First-principles data

Ge6Si5C3 [Cm, no. 8], -1% uniaxial deformation along [001]; GFN1-xTB (tight binding); density of states within about 0.4 eV of the Fermi energy 0.078 states/eV per atom
Ca2GaTaO6 [I4/m, no. 87]; DFT (PBEsol) (remark: without LO-TO splitting); highest-frequency Γ mode without LO–TO splitting 848 1/cm
AuBiS [P1]; DFT (PBEsol) (remark: doubtful: the cell's symmetry or starting geometry may have kept it from a lower structure); E_form 0.0 eV per atom
CaPdPtGe2 [I-4m2, no. 119]; DFT (PBEsol); calculated energy gap 0.0 eV
Ag2Al2S3Te [C2], +0.8% uniaxial strain along [001]; DFT (r2SCAN); volume 23 A^3/atom
ScB3N4 [Amm2, no. 38]; hybrid DFT (HSE06); calculated minimum direct energy gap 3.725 eV
LiAg3 [Pm-3m], on the lattice of PtAg3; MS-PBEl; density of states within about 0.2 eV of the Fermi energy 0.272 states/eV per atom; average electron speed at the Fermi level 9.960 10⁵ m/s
PbGe3O8 [C2/m, no. 12], +1.6% uniaxial deformation along [010]; PET-OMat-S+D3(BJ) (machine-learned potential); volume 11 A^3/atom
BNH5I [Cmc21, no. 36]; HSE06+D3; calculated energy gap 5.5 eV
SrCa3Rh2Ag2N2 [Fmmm, no. 69]; HSE12s; Debye temperature (elastic) 330.5 K
SiGe4C3 [I-42m, no. 121], +4.5% (100) biaxial strain; hybrid DFT (HSE06); c lattice constant 10.01 angstrom; ρ 4.982 g/cm^3; mean distance to the closest neighbouring atom 2.085 angstrom; shortest bond length from Ge to its first coordination sphere 2.044 angstrom; largest Ge–ligand distance in the first coordination shell 2.317 angstrom; out-of-plane strain ε_⊥ for the (100) orientation -3.087 %
C5Br8F4N2O [C2/c]; DFT-LDA; volume 18 A^3/atom
Ca2NiN2 [I4/mmm], +2.4% shear strain between [001] and [110]; hybrid DFT (HSE06); net spin moment 0.0 Bohr magnetons per atom
zinc-blende indium mononitride, [110]–[001] shear strain: +2.25%; DFT (r2SCAN); calculated energy gap 0.0 eV [expt.: unstrained InN (zincblende, F-43m): band gap 0.61 eV (direct)]
CaGdPTe [R3m]; DFT (r2SCAN); net spin moment 1.8 Bohr magnetons per atom
ScGeIO6 [P312, no. 149]; DFT (PBEsol) (remark: doubtful: two programs disagree under PBEsol); calculated energy gap 0.0 eV
CaCuFeGe2 [I-4m2, no. 119], +1.2% (001) biaxial strain; DFT (r2SCAN) (remark: not the ground state); net spin moment 0.5 Bohr magnetons per atom
Au5Al [P4/mmm, no. 123]; MS0; density of states within about 0.2 eV of the Fermi energy 0.275 states/eV per atom
Rb2Sc2Bi2S [I4/mmm, no. 139]; PET-OMat-S (machine-learned potential); E_form -0.9 eV per atom
Nb6CuAsP [P-6, no. 174], +1.2% (0001) biaxial strain; DFT (r2SCAN); out-of-plane strain ε_⊥ for the (0001) orientation -1.280 %
elpasolite Cs2NaYbCl6; DSH (remark: 4f levels left out); calculated energy gap 8.7 eV [expt.: Cs2NaYbCl6 (Fm-3m): optical gap 4.12 eV (nanostructure, UV-vis absorption)]
C5H8BrIN2OS [P-1]; HSE06+D3(BJ); calculated minimum direct energy gap 3.565 eV
Cu7Cd [Fm-3m]; GFN1-xTB (tight binding); modulus of rigidity (Hill average) 12.57 GPa; polycrystalline Young's modulus (Hill) 35.53 GPa; elastic tensor component C11 77.39 GPa; elastic tensor component C12 64.01 GPa; elastic tensor component C44 19.14 GPa; ν_H 0.413
NbIrCu4 [F-43m]; PET-OMat-S (machine-learned potential); volume 13 A^3/atom
HfRu6Sn [P4/mmm, no. 123]; DFT (PBEsol); ρ 12.62 g/cm^3; mean distance to the closest neighbouring atom 2.747 angstrom; lattice parameter along the a axis 3.885 angstrom; c lattice constant 7.874 angstrom; mean Ru-site bond distance (CN = 12) 2.760 angstrom
Mg3In2Sn3 [Immm, no. 71]; rSCAN; density of states within about 0.2 eV of the Fermi energy 0.389 states/eV per atom
PbHg2Te3 [P-3m1, no. 164], 1 GPa; PBEsol+D3(BJ); density of states within about 0.2 eV of the Fermi energy 0.330 states/eV per atom
Cd4ZnGaN2 [P-6m2], on the lattice of Co4ZnGaN2; DFT (PBEsol); density of states within about 0.2 eV of the Fermi energy 0.400 states/eV per atom; modulus of rigidity (Hill average) 74.86 GPa; polycrystalline Young's modulus (Hill) 215.7 GPa; elastic tensor component C11 605.2 GPa; elastic tensor component C12 565.9 GPa; elastic tensor component C13 609.1 GPa
HfTi3Si4 [Pmmm, no. 47], -3% uniaxial deformation along [100]; PET-MAD-S 1.6 (machine-learned potential); strain-induced change in total energy 7.826 meV per atom; uniaxial stress (tension positive) -5.698 GPa
Fe2NiPb [P4/mmm, no. 123]; DFT (PBEsol) (remark: without LO-TO splitting); highest-frequency Γ mode without LO–TO splitting 236 1/cm
NbNi7 [P-6m2, no. 187]; DFT-LDA; density of states within about 0.2 eV of the Fermi energy 1.401 states/eV per atom
HfTiZr2Ta4Ge4 [P4mm, no. 99], uniaxial ε_[100] = +2%, ε_⊥ = 0; DFT (r2SCAN); mean distance to the closest neighbouring atom 2.762 angstrom; shortest bond length from Hf to its first coordination sphere 2.812 angstrom; largest Hf–ligand distance in the first coordination shell 2.815 angstrom